First-principles data

HfPdZn2 (F-43m); LAK; density of states within about 0.4 eV of the Fermi energy 0.360 states/eV per atom
Mg₂Pd₃Y (P4/mmm, no. 123), neutral vacancy on the yttrium sublattice, 24-atom cell; r2SCAN; density of states within about 0.4 eV of the Fermi energy 0.396 states/eV per atom
Sn3Ge5 (Cm), neutral Ge vacancy (site 2 of 5), 32-atom cell; PBEsol; density of states within about 0.4 eV of the Fermi energy 0.221 states/eV per atom
Au₃La₂Zn₆ (P31m, no. 157), neutral antisite gold on the lanthanum sublattice, 33-atom cell; HSEsol; density of states within about 0.4 eV of the Fermi energy 0.422 states/eV per atom
SrMgAg5 (I-4m2), neutral H interstitial, 28-atom cell; r²SCAN+SOC; density of states within about 0.4 eV of the Fermi energy 0.334 states/eV per atom
FeIr₂Nb (P4/mmm, no. 123); r2SCAN; density of states within about 0.4 eV of the Fermi energy 0.662 states/eV per atom; spin polarization P close to the Fermi level -26.72 %; max. atomic spin moment ms 2.850 Bohr magnetons
AuFeZn (P4/nmm, no. 129), nickel at the iron position, 1 in 8; HSE06; density of states within about 0.4 eV of the Fermi energy 0.317 states/eV per atom; spin polarization P close to the Fermi level -27.72 %; net spin magnetic moment per cell 21.03 Bohr magnetons; max. atomic spin moment ms 3.152 Bohr magnetons
SrIr5Zn7 (C2), In substituting for Zn (next to 5 Ir, 1 Sr and 4 Zn), 1 in 14; HSE06; density of states within about 0.4 eV of the Fermi energy 0.371 states/eV per atom
C₃Ge₂N₃Zr₈ (P3̄m1, no. 164), neutral vacancy on the germanium sublattice, 48-atom cell; HSE12s; density of states within about 0.4 eV of the Fermi energy 0.280 states/eV per atom
Rh₅SiZr (P4/mmm, no. 123), palladium at the rhodium position (11-fold site), 1 in 20; r²SCAN+rVV10; density of states within about 0.4 eV of the Fermi energy 0.779 states/eV per atom
dicobalt boride (Co₂B) (I4/mcm, no. 140); r2SCAN; density of states within about 0.4 eV of the Fermi energy 0.648 states/eV per atom; spin polarization P close to the Fermi level -60.32 %; max. atomic spin moment ms 1.450 Bohr magnetons; vs measured: ordered moment = 0.81 μB (single crystal, for Co, magnetometry)
D019 Ti3In (P63/mmc); PBEsol; density of states within about 0.4 eV of the Fermi energy 1.239 states/eV per atom
Nb₂VW (P4/mmm, no. 123), manganese at the vanadium position, 1 in 8; HSE06 (remark: not the ground state; doubtful); density of states within about 0.4 eV of the Fermi energy 0.935 states/eV per atom
CsCl-type CoSi (Pm-3m), V substituting for Co, 1 in 16; r2SCAN; density of states within about 0.4 eV of the Fermi energy 0.264 states/eV per atom; spin polarization P close to the Fermi level 0.46 %; net spin magnetic moment per cell 11.81 Bohr magnetons; max. atomic spin moment ms 0.955 Bohr magnetons
AsGaS₂Y₄ (P2/m, no. 10), neutral antisite gallium on the sulfur sublattice (site 1 of 2), 32-atom cell; HISS; density of states within about 0.4 eV of the Fermi energy 0.291 states/eV per atom
GaNiY₂ (P4/mmm, no. 123); r2SCAN; density of states within about 0.4 eV of the Fermi energy 0.585 states/eV per atom